Simulation summary

α-Ga4GeO8, molybdenum replacing gallium (4-fold site), doped with 25% molybdenum
functional: DFT-HSE06
calculated maximum gap around the Fermi energy: 2.317 eV
calculated E_gap (HOMO-LUMO): 0.000 eV

hexagonal In3PAs2 (P63mc, No. 186)
functional: DFT-HSE06
calculated maximum gap around the Fermi energy: 0.703 eV
calculated E_gap (HOMO-LUMO): 0.703 eV
expt.: In3PAs2 (alloy, F-43m): band gap = 0.7 eV (0 K, transmission edge and photoluminescence)

trigonal Zn2SeTe (P3m1, No. 156)
functional: r²SCAN0
calculated maximum gap around the Fermi energy: 2.398 eV
calculated E_gap (HOMO-LUMO): 2.398 eV
expt.: ZnSe0.5Te0.5 (alloy, F-43m): band gap = 2.3 eV

rhombohedral MoWSSe3 (R3m, No. 160), arsenic replacing sulfur, site fraction 1/4
functional: HSE06+D3(BJ)
calculated maximum gap around the Fermi energy: 0.790 eV
calculated E_gap (HOMO-LUMO): 0.000 eV

tetragonal YLiFr2At6 (I4/mmm, No. 139)
functional: DFT-HSE06
remark: doubtful
calculated maximum gap around the Fermi energy: 3.470 eV
calculated E_gap (HOMO-LUMO): 3.470 eV

rhombohedral Al4C3, bismuth replacing aluminum (site 1 of 2), site fraction 1/28
functional: DFT-HSE06
calculated maximum gap around the Fermi energy: 1.847 eV
calculated E_gap (HOMO-LUMO): 0.144 eV
expt.: undoped Al4C3 (R-3m): band gap = 2.3 eV (single crystal, optical absorption)

Ni2VPO7 (Cm)
functional: GW (G0W0@r²SCAN)
calculated maximum gap around the Fermi energy: 3.925 eV
calculated E_gap (HOMO-LUMO): 3.925 eV

InGaAlSb3 (P2)
functional: r²SCAN+D3(BJ)
calculated maximum gap around the Fermi energy: 0.716 eV
calculated E_gap (HOMO-LUMO): 0.716 eV